First-principles data

monoclinic Sm₂O₃
functional: r²SCAN
rigidity modulus: 60 GPa
Young's modulus: 158 GPa
experiment: shear modulus = 54.8 GPa (polycrystal, room-temperature moduli extrapolated linearly to zero porosity), Young's modulus = 145 GPa (polycrystal, room-temperature moduli extrapolated linearly to zero porosity)

Sr2RhO4 (I41/acd)
functional: r²SCAN
computed band gap E_g: 0.00 eV

hafnium nitride Hf₈N₅ (#115), oxygen interstitial
functional: r²SCAN
E_bind (single O interstitial): 4.70 eV
volume change on inserting one O atom: -0.3 Å^3
change in total magnetic moment of the cell on adding one O atom: 0.00 Bohr magnetons

Ti₇GeO₁₆ (#7)
functional: r²SCAN
computed band gap E_g: 2.73 eV

LiIrSn2 (Fm-3m)
functional: r²SCAN
remark: with most of the surface rearranged
mean specific surface energy of the Wulff polyhedron: 0.39 J m-2
flatness of the minimum-surface-energy crystal shape: 1
crystal elongation from the Wulff construction: 1
sphericity (Wulff construction): 0.97
E_form (5 nm NP): -0.218 eV per atom

intermetallic Ni₆Zn₃In (#11)
functional: PBEsol
magnetization M: 0.00 μB/atom

(103) Sc₃GeS₂ surface (#71)
functional: r2SCAN+rVV10
γ_surf: 0.89 J m-2

Ag₈Mg₃Ga₄IrF₂₈ (#6)
functional: r²SCAN
magnetization M: 0.00 μB/atom

B3 AlP, silver dopant on an aluminum site
functional: r2SCAN, against HSE06's band edges
defect PL peak position: 0.47 eV
defect capture barrier E_b (classical): 0.32 eV

Ti₅Si₂C₃ MAX phase
functional: PBEsol
formation enthalpy: -0.90 eV per atom

ZnGa₂GeN₄ (#121)
functional: HSE06
formation enthalpy: -0.40 eV per atom

cinnabar-type HgSe, phosphorus dopant on a selenium site
functional: r2SCAN+rVV10, against HSE06's band edges
depth of the donor charge transition level from the CBM: 1.02 eV
defect acceptor level above the valence band edge: 0.40 eV
trap depth of the deepest defect level, relative to the nearest band edge: 0.40 eV